NaCuS2 (C2/m), (10-1) surface; r²SCAN; workfunction 5.51 eV
monoclinic HfLu₃O₁₂V₄ (P2₁/m, #11); r²SCAN+U (remark: the magnetic order is undecided); largest local moment 1.97 μ_B; volume magnetization μ_0M 0.27 T; lowest energy among non-FM spin configurations, referenced to FM -5 meV per magnetic atom
monoclinic Ca₂Mn₂N₃ (C2/m, #12), neutral nitrogen vacancy; r²SCAN; change in net spin moment caused by a single vacancy 0.74 μ_B
KScO2 (Pna21); HSE06; computed band gap E_g 5.15 eV
Hf6Cd4Tl2N3 (C2/m); LDA; formation energy -0.92 eV per atom
Li6TlPb8Cl24 (C2), (100) surface; r²SCAN; E_vac − E_VBM 7.01 eV
cubic InMgRh (F4̄3m, #216); PBEsol; formation energy -0.28 eV per atom
monoclinic Al₂GeO₅ (Cc, #9); HSE06; average volume per atom 9.0 Å^3/atom
LiMg5NiScO8 (P4/mmm); r²SCAN+U; computed direct gap E_g^dir 4.06 eV
orthorhombic BrCuO₄Te₂ (Pca2₁, #29), pH: 7; a Pourbaix diagram (r²SCAN+rVV10, with tabulated energies of ions and oxides); ΔG_pbx (pH 7, 1.23 V) 0.37 eV per atom; atomic fraction lost to dissolution or gas evolution at pH 7 and 1.23 V (excluding O and H) 67 %; V(O-containing solid products)/V(parent) at pH 7, E = 1.23 V 0.3
MnN (P4/mmm); r²SCAN; average volume per atom 10.3 Å^3/atom
Sc3Co2Al (Fd-3m); r²SCAN; modulus of elasticity in shear 28 GPa; modulus of elasticity in tension 74 GPa
hexagonal CRe₂ (P6₃/mmc, #194), (0001) surface; r²SCAN; workfunction 5.94 eV
monoclinic S₈Ta₂V₃ (C2/m, #12); r²SCAN (remark: the magnetic order is undecided); largest local moment 1.94 μ_B; volume magnetization μ_0M 0.15 T; lowest energy among non-FM spin configurations, referenced to FM -84 meV per magnetic atom
rhombohedral C₂₅Hf₂₁Sc₆ (R3̄m, #166); PBEsol; modulus of elasticity in shear 159 GPa; modulus of elasticity in tension 381 GPa
monoclinic Ho₂O₇Si₂ (P2₁/c, #14); r²SCAN; mass per unit volume 6.65 g/cc; energy above the convex hull of competing phases 35 meV atom⁻¹; vs experimental value: density = 5.82 g/cm³ (type D (monoclinic), powder, X-ray density)
orthorhombic BeHgO₄Zn₂ (Pmn2₁, #31); HSE06; formation energy -1.48 eV per atom
rhombohedral O₃Sc₂ (R3̄c, #167), fluorine in an interstitial position; r²SCAN, against HSE06's band edges; donor ionization energy 4.01 eV; acceptor charge transition level referenced to the VBM 2.02 eV; energy separation between the deepest defect level and the nearest band edge 2.02 eV
orthorhombic CaO₃ (Aea2, #41), (1 0 0) surface; band alignment in G0W0 (on r²SCAN's bands) (remark: about 0.3 eV more on a face of like energy); ionisation energy of the most stable surface (G₀W₀) 6.77 eV; depth of the G0W0 conduction band minimum below the vacuum level at the most stable surface 0.77 eV
monoclinic Ga₃InO₆ (Cm, #8); r²SCAN; computed band gap E_g 2.54 eV; vs experimental value: In0.5Ga1.5O3 (alloy, monoclinic beta-Ga2O3 type (dominant), C2/m): band gap = 4.55 eV (film)
orthorhombic AgBaGeKTe₄ (I222, #23); r²SCAN+rVV10; mass per unit volume 5.61 g/cc; cohesive energy 3.37 eV per atom
monoclinic BeBiO₅P (P2₁/c, #14); r²SCAN; total magnetic moment per atom 0.00 μB per atom
trigonal GeS₃₅W₁₈ (P3m1, #156), (101̄2) surface; r²SCAN+rVV10 (remark: may be polar); specific surface energy 1.07 J/m²
tetragonal Bi₂Ru₈ScZr₅ (P4/mmm, #123), (2 1 1) surface; r²SCAN+rVV10; specific surface energy 2.19 J/m²
orthorhombic CuGeNa₃Si₃ (Pmn2₁, #31); r²SCAN; modulus of elasticity in shear 20.5 GPa; modulus of elasticity in tension 51.6 GPa
B2 TcTi; r²SCAN; modulus of elasticity in shear 72.8 GPa; modulus of elasticity in tension 196 GPa
orthorhombic CoGeHf (Pnma, #62); r²SCAN; average volume per atom 15.1 Å^3/atom
orthorhombic Ni₂Pt₃Ta₄ (Cmmm, #65); r²SCAN; computed band gap E_g 0.00 eV
hexagonal TeTl₂ (P6₃/mmc, #194); r²SCAN; modulus of elasticity in shear 8 GPa; modulus of elasticity in tension 21 GPa
CsTaMoSe2S2 (Pmm2); r²SCAN+rVV10; B_0 51 GPa
rhombohedral B₄FMg₂Re (R3̄m, #166); r²SCAN; formation energy -0.55 eV per atom
tetragonal AgBeCuSiTe₄ (I4̄, #82); HSE06; total magnetic moment per atom 0.00 μB per atom